Simulation summary

Within r2SCANh, HgZn2S3 (Fdd2) is found to have a formation energy of -0.8 eV per atom.
OsKSi (P4/nmm) was studied in optB86b-vdW, where its formation energy equals 0.0 eV per atom.
Within r2SCAN, Mn₃TlS₆ (P3̄m1) is found to have a formation energy of -0.7 eV per atom.
Within r2SCAN+U, macedonite (TiPbO₃) is found to have a formation energy of -2.6 eV per atom. When TiPbO3 (P4mm) is measured, the formation enthalpy is -1191 kJ/mol (single crystal, 298 K, Knudsen effusion mass spectrometry with DSC heat capacities).
Within r2SCAN+rVV10, SbTe₃ (P4/mmm) is found to have a formation energy of 0.0 eV per atom.
SnSb2Te4 (R-3m) was studied in vdW-DF-cx, where its formation energy equals -0.2 eV per atom. When it is measured, the formation enthalpy is -143.6 kJ/mol, or -0.2126 eV/atom (298 K, EMF measurements).
Within r2SCAN, PrP₅ (P2₁/m) is found to have a formation energy of -0.7 eV per atom.
Within HSE06, orthorhombic MgSiN₂ (Pna2₁) is found to have a formation energy of -1.3 eV per atom.
Within r2SCAN, CoCuS₄ (P2₁/c) is found to have a formation energy of -0.3 eV per atom.
Within r2SCAN+rVV10, Na2Al2Te3S (P1) is found to have a formation energy of -0.9 eV per atom.
FeSi-type CrSi (NSP calculation) was studied in r2SCAN, where its formation energy equals -0.1 eV per atom. Measurements on CrSi (P213) find a formation enthalpy of -15 kcal/mol (298 K).
AlCuTb₂ (P4/mmm) was studied in r2SCAN, where its formation energy equals -0.3 eV per atom.
Cs3KS4 (Immm) was studied in r2SCAN+rVV10, where its formation energy equals -1.1 eV per atom.
Ni₄Sb₃Te₅ (R3) was studied in r2SCAN, where its formation energy equals -0.2 eV per atom.
Within r2SCAN, In3Si23 (Pm-3n) is found to have a formation energy of 0.1 eV per atom.
Within r2SCAN, D022 Al₃Hf is found to have a formation energy of -0.4 eV per atom.